According to DFT-HSE06, Ba2 Nb4 O15 Pb2 Sr1 in P3m1 has a volume of 14 Å³/atom. In the lab, Sm1 Tl1 (Pm-3m) shows a volume of 28.09 Å³/atom (diffraction). At the DFT-PBEsol level, Sm1 Tl1 in Pm-3m shows a volume of 29 Å³/atom. According to DFT-r2SCAN, Fe2 Ga1 Mn1 in Immm has a volume of 13 Å³/atom. According to SevenNet-0+D3(BJ) (machine-learned potential), Br3 Ca4 Cl1 F2 H2 in Fmm2 (remark: doubtful: it relaxed to a cell whose proportions differ from the given one's by over 8%) has a volume of 18 Å³/atom. According to DFT (LDA), ScBiO4 in Cmmm has a volume of 13 Å³/atom. According to DFT (LDA), Al1 B1 Ga1 In1 P4 in Pm has a volume of 19 Å³/atom. At the PET-MAD-S 1.6 (machine-learned potential) level, Ba2MgS2Br2 in Fmmm shows a volume of 29 Å³/atom. According to r²SCAN+rVV10, Nb2Ir2GaSb in I-42d has a volume of 19 Å³/atom. According to DFT-PBEsol, Hf1 N6 Ti4 Zr1 in Cm has a volume of 10 Å³/atom. At the Stillinger-Weber (force field) level, Hg1 S2 Se1 Zn2 in P3m1 shows a volume of 23 Å³/atom. According to DFT-r2SCAN, InHBr in C2/m has a volume of 31 Å³/atom. According to DFT-PBEsol, Au1 Ca1 Pt1 Sr1 in F-43m has a volume of 23 Å³/atom. According to DFT-r2SCAN, ordered Cd0.8Hg0.2S0.4Te0.2Se0.4 in Cm has a volume of 29 Å³/atom. According to PET-OMat-S (machine-learned potential), Ag2 Mg1 Se4 Te1 in Imma has a volume of 23 Å³/atom. According to DFT-PBEsol, ScIn2AlGaN5 in Cm has a volume of 13 Å³/atom. According to PET-MAD-S 1.6 (machine-learned potential), Al3 S6 Y2 in C2 has a volume of 21 Å³/atom. As measured, B3 Nd1 O6 (C2/c) has a volume of 10.18 Å³/atom (diffraction). According to MACE-MPA-0 (machine-learned potential), B3 Nd1 O6 in C2/c has a volume of 10 Å³/atom. According to PET-MAD-S 1.6 (machine-learned potential), HfZr3SiC2 in Cmcm has a volume of 16 Å³/atom. According to PET-OMat-S (machine-learned potential), Hf3CoGa3 in C2/m has a volume of 17 Å³/atom. According to rVV10, Pd1 Pt2 Se2 Te4 in Cm has a volume of 25 Å³/atom. According to DFT-r2SCAN, ordered Hg0.5Zn0.5Te in I-42d has a volume of 32 Å³/atom. According to rev-vdW-DF2, ZrTiTe2Se2 in P2/m has a volume of 26 Å³/atom. At the DFT-r2SCAN level, Mn2 Nb1 Zr1 in Fm-3m shows a volume of 15 Å³/atom. At the PET-OMAD-S (machine-learned potential) level, Ag3 Au4 in Immm shows a volume of 17 Å³/atom. According to PET-OMat-S (machine-learned potential), Mo1 Rh1 in P4/mmm has a volume of 15 Å³/atom. According to DFT-r2SCAN, Pt7 Rh3 in C2/m has a volume of 15 Å³/atom. According to DFT-PBEsol, ordered Y2GaSn1.5Ge0.5 in Cm has a volume of 24 Å³/atom. According to MACE-MPA-0 (machine-learned potential), RbTl3La2In2O8 in C2/m has a volume of 18 Å³/atom. According to MACE-MPA-0 (machine-learned potential), ordered ScP0.5Sb0.5 in C2/m has a volume of 22 Å³/atom. According to DFT-PBEsol, S3 Sc2 in C2/c has a volume of 20 Å³/atom. At the BEEF-vdW level, ordered Hg0.75Zn0.125Cd0.125Te in P1 shows a volume of 37 Å³/atom. At the PBEsol+D3 level, C1 In4 S2 Si1 in I-42m shows a volume of 23 Å³/atom.